Compound & Symmetry & System & Method & Result & measured \\
\hline
Ge1 O8 Ti1 Zr2 & Cmmm, No. 65 & N replacing O (NO) (next to 1 Ge and 2 Zr), 1/32 substitution & HSE06 & lattice parameter a 6.562 Å; cell parameter along the b axis 6.667 Å; c-axis length 6.211 Å; average distance from the dopant site to its 3 nearest neighbors 2.081 Å; volumetric strain based on volume per atom 0.488 % & - \\
Cr2 K2 O8 Sr1 & R$\bar{3}$m, No. 166 & - & r²SCAN & lattice parameter a 5.641 Å; c-axis length 21.06 Å & a = 5.678, c = 21.027 Å (298 K, powder X-ray diffraction) \\